LiNbO3-type nickel(II) titanate by PET-OMat-S (machine-learned potential) => volume 10.4 Å³/atom [measured: NiTiO3 (R-3): volume 10.11 Å³/atom (diffraction)]
trigonal SiC2 (silicon dicarbide) [No. 164], -0.5% isotropic strain within the (0001) plane by PET-OMAD-S (machine-learned potential) => volume 9.0 Å³/atom
rhombohedral lanthanum yttrium lutetium oxide LaYLu2O6 [No. 155], pressurized to 8 GPa by MACE-MPA-0 (machine-learned potential) => volume 13.7 Å³/atom
rhombohedral Hf2CN [No. 166] by CHGNet 0.3.0 (machine-learned potential) => volume 12.1 Å³/atom
tetragonal MoGeSi [No. 107], +2% isotropic strain within the (001) plane by PET-MAD-S 1.6 (machine-learned potential) => volume 14.6 Å³/atom
trigonal ordered Sn0.125Si0.875C [No. 156], -0.8% isotropic strain within the (0001) plane by PET-OMAD-S (machine-learned potential) => volume 10.9 Å³/atom
trigonal intermetallic Rb5Ag3 [No. 156] by PET-OMAD-S (machine-learned potential) => volume 54.8 Å³/atom
tetragonal ordered Zn2Sn0.5Si0.5O4 [No. 82] by PBEsol => volume 12.3 Å³/atom
Ag2TeO3 [C2/m], -3% uniaxial strain along [100] by PBE (remark: doubtful: it relaxed to a cell whose proportions differ from the given one's by over 8%) => volume 20.2 Å³/atom [measured: unstrained Ag2TeO3 (P21/c): volume 15.13 Å³/atom (diffraction)]
orthorhombic palladium niobium sulfide Pd3Nb2S8 [No. 55] by PBE => volume 21.5 Å³/atom
orthorhombic ordered Mg0.5Zn0.5O [No. 74] by PBEsol => volume 9.6 Å³/atom
orthorhombic Al3PAs2 [No. 44], -1.5% [010] uniaxial strain by PET-OMat-S (machine-learned potential) => volume 22.4 Å³/atom
rhombohedral Ca2N (dicalcium nitride) [No. 166] by PBE => volume 24.1 Å³/atom [measured: volume 24.02 Å³/atom (298 K, diffraction)]
tetragonal Ba2TiO4 (barium orthotitanate) [No. 139] by PBEsol => volume 15.2 Å³/atom [measured: Ba2TiO4 (P21/c): volume 17.65 Å³/atom (diffraction)]
Ga5P2As3 [R3m] by GFN1-xTB (tight binding) => volume 23.4 Å³/atom
monoclinic ordered Hf0.25Zr0.75O2 [No. 12], pressurized to 4 GPa by r2SCAN => volume 10.7 Å³/atom
tetragonal OsZrPbSrO6 [No. 82] by MACE-MPA-0 (machine-learned potential) => volume 13.7 Å³/atom
hexagonal lanthanum iridium germanide LaIr3Ge2 [No. 191] by r2SCAN => volume 17.7 Å³/atom
orthorhombic ZrSiO4 (zirconium silicate) [No. 65], pressurized to 6 GPa by rigid-ion Morse (force field) => volume 10.3 Å³/atom [measured: ZrSiO4 (I41/amd) at ambient pressure: volume 10.97 Å³/atom (diffraction)]
monoclinic ordered Hf0.25Ti0.75O2 [No. 3], -1% [001] uniaxial strain by MACE-MPA-0 (machine-learned potential) => volume 11.0 Å³/atom
rhombohedral calcium iron oxide CaFe4O8 [No. 166] by PBEsol => volume 11.2 Å³/atom
rhombohedral ordered ZnS0.5Se0.5 [No. 160] by PBE => volume 21.9 Å³/atom
K2PbCuCl6 [Fm-3m] by PBEsol => volume 26.7 Å³/atom
monoclinic ordered Ta0.5Nb0.5N [No. 8] by r2SCAN => volume 10.8 Å³/atom